[HSE06] tetragonal In4SnTe4 (I-4): calculated minimum direct energy gap = 1.27 eV
[r2SCAN, with independent particles] tetragonal Cr2Mn6Cu3Al8Si10 (I4/mmm): extinction coefficient k of the film at 365 nm = 2.38, film refractive index at 365 nm = 3.93
[r2SCAN+rVV10] Cd4ZnTe5 (R3m), (11-26) surface: surface energy γ = 0.51 J m⁻²
[rev-vdW-DF2] cubic IrGe2 (Fm-3m): crystal density = 10.62 g cm⁻³, signed distance to the hull of all other phases (positive above) = 59 meV per atom, N(E_F) = 0.39 per eV per atom
[r2SCAN, quasi-harmonic to first order] monoclinic Y4Ga2O9 (P2_1/c): r2SCAN-calculated average linear thermal expansivity at room temperature = 6.3 10⁻⁶/K, r²SCAN mean coefficient of linear thermal expansion (CLTE) between 300 and 1000 K = 7.5 10⁻⁶/K, average Grüneisen parameter at room temperature (r2SCAN) = 1.09, thermal pressure coefficient αK_T at room temperature calculated with r²SCAN = 2.53 MPa/K
[r2SCAN+rVV10] tetragonal MgHgSn2P4(001) surface (I-4): surface energy γ = 0.85 J m⁻²
[Boltzmann equation in r2SCAN+U] monoclinic Pt2VO6 (C2/m), temperature: 300, grain: 50: r2SCAN+U BTE mode-averaged phonon linewidth normalized by frequency at room temperature = 1.82 %
[r²SCAN] tetragonal SrThOs4Si4 (P4/mmm): cell volume per atom = 18.1 Å3/atom
[r2SCAN+rVV10] orthorhombic Cs3SbTe4(001) surface (Pnma): ionization potential (IP) = 4.40 eV
[r²SCAN] hexagonal TiMo2C3 (P6_3/mmc): cell volume per atom = 10.3 Å3/atom
[PBEsol] orthorhombic Hf4Ta8BiSb2As (Pmm2): formation enthalpy = -0.28 eV per atom
[r2SCAN+rVV10] rhombohedral NaLiPbSnBi6 (R3m): shear modulus = 18 GPa, modulus of elasticity in tension = 45 GPa
[r²SCAN] hexagonal La3MgBi5 (P6_3/mcm): formation enthalpy = -0.87 eV per atom
[HSE06] K2B2OS4 (Pbcn): calculated band gap = 3.95 eV
[r²SCAN] BiO2 (P63/mmc): cell volume per atom = 36.1 Å3/atom [measured: BiO2 (P21/m): volume 23.80 Å³/atom (298 K, diffraction)]
[r2SCAN+U] rhombohedral CuRu3O12 (R3c): crystal density = 3.12 g cm⁻³, signed distance to the hull of all other phases (positive above) = 63 meV per atom